First-principles data

We ran PBEsol on TaVO$_4$ in I-4m2 (ferromagnetic configuration) and found that its magnetic moment is 0.32 Bohr magnetons per atom.
We ran PBE on Co$_5$Mg$_3$O$_8$ in Pm (remark: not the ground state) and found that its magnetic moment is 0.94 Bohr magnetons per atom.
When chromium monosilicide (CrSi) in P6$_3$/mmc (alternating spin-up and spin-down (11-20) planes) is calculated with r2SCAN, the magnetic moment is 0.00 Bohr magnetons per atom.
When PtMoS$_3$Se in Pm is calculated with r2SCAN, the magnetic moment is 0.00 Bohr magnetons per atom.
We ran PBE+rVV10L on VTiO$_4$ in Cmmm and found that its magnetic moment is 0.17 Bohr magnetons per atom.
We ran PBE+U on CoCdO$_2$ in Pmc2$_1$ (ferromagnetic configuration) and found that its magnetic moment is 0.75 Bohr magnetons per atom.
We ran LDA on PtSnVSe$_6$ in P3m1 and found that its magnetic moment is 0.14 Bohr magnetons per atom.
When cubic cobalt diselenide in Pa-3 is calculated with HSE03, the magnetic moment is 0.33 Bohr magnetons per atom.
When Ti$_2$ZrNbO$_8$ in I-4m2 is calculated with PBEsol, the magnetic moment is 0.06 Bohr magnetons per atom.
We ran PBEsol on RhCo2Ni in Pmm2 (+1.2% uniaxial strain along [010]) and found that its magnetic moment is 1.21 Bohr magnetons per atom.
We ran PBE on NiPdMn$_2$Sb$_2$ in P-62m and found that its magnetic moment is 1.18 Bohr magnetons per atom.
When SnVSe$_4$ in P-3m1 is calculated with LDA, the magnetic moment is 0.18 Bohr magnetons per atom.
We ran PBE+U on Sr2NiTaO6 in Fm-3m and found that its magnetic moment is 0.10 Bohr magnetons per atom.
When VCuSSe in Pmm2 (under biaxial strain of -0.5% in the (001) plane) is calculated with AM05, the magnetic moment is 0.50 Bohr magnetons per atom.
We ran PBE on L10 NiFe in P4/mmm and found that its magnetic moment is 1.63 Bohr magnetons per atom. Experimentally, NiFe (alloy, Fm-3m) has a saturation moment per atom of 1.64 μB (magnetic induction).
We ran PBE+U on NiInCa$_2$O$_5$ in Ima2 and found that its magnetic moment is 0.11 Bohr magnetons per atom.